{"formula": "Sb₂STe₂", "sg": "C2/m", "xc": "mBEEF", "remark": "doubtful: it includes the strain energy of another functional's geometry", "formation energy per atom [eV atom⁻¹]": 0.04}
{"formula": "Mg3Ni2In2", "sg": "R-3m", "xc": "LDA", "remark": "doubtful: it includes the strain energy of another functional's geometry", "formation energy per atom [eV atom⁻¹]": -0.20}
{"formula": "Sr2BO3Br", "sg": "P321", "xc": "MACE-MPA-0 (machine-learned potential)", "formation energy per atom [eV atom⁻¹]": -2.75}
{"formula": "C₃N", "sg": "Cmmm", "xc": "optPBE-vdW", "formation energy per atom [eV atom⁻¹]": -0.10}
{"formula": "Mg₃CoO₄", "sg": "Cmmm", "xc": "PBEsol", "formation energy per atom [eV atom⁻¹]": -2.21}
{"formula": "CaAs", "sg": "P6₃/mmc", "case": "initially NiAs-type", "xc": "LDA", "formation energy per atom [eV atom⁻¹]": -0.85}
{"formula": "Hf₄BC₃", "sg": "Pm3̄m", "xc": "revTPSS", "formation energy per atom [eV atom⁻¹]": -0.95}
{"formula": "Zn₂Bi₂O₇", "sg": "C2/m", "xc": "LAK", "remark": "doubtful: it includes the strain energy of another functional's geometry", "formation energy per atom [eV atom⁻¹]": -1.05}
{"formula": "zircon-type USiO₄", "xc": "r2SCAN", "remark": "doubtful: it includes the strain energy of another functional's geometry", "formation energy per atom [eV atom⁻¹]": -3.41, "observed": "formation enthalpy -1970 kJ/mol (powder, 298 K, oxide melt solution calorimetry)"}
{"formula": "Zr₂NiSbP", "sg": "P6₃/mmc", "xc": "PBEsol", "formation energy per atom [eV atom⁻¹]": -1.00}
{"formula": "WCu₃", "sg": "Immm", "xc": "PET-OMat-S (machine-learned potential)", "formation energy per atom [eV atom⁻¹]": 0.43}
{"formula": "RuNi₃Cu₄", "sg": "Cmm2", "xc": "BEEF-vdW", "remark": "doubtful", "formation energy per atom [eV atom⁻¹]": 0.12}
{"formula": "Ti₈NiCu₃", "sg": "P4/mmm", "xc": "HSE06", "remark": "doubtful: it includes the strain energy of another functional's geometry", "formation energy per atom [eV atom⁻¹]": -0.14}
{"formula": "MgHg₂Zn₂Te₅", "sg": "R3m", "case": "R3m ordered phase, 21% dissimilar pairs", "xc": "r2SCAN", "formation energy per atom [eV atom⁻¹]": -0.49}
{"formula": "BaVSbO₆", "sg": "P312", "xc": "r2SCAN", "formation energy per atom [eV atom⁻¹]": -2.43}
{"formula": "SnHg₃Se₂Te₂", "sg": "Cmm2", "xc": "PET-MAD-S 1.6+D3(BJ) (machine-learned potential)", "formation energy per atom [eV atom⁻¹]": -0.19}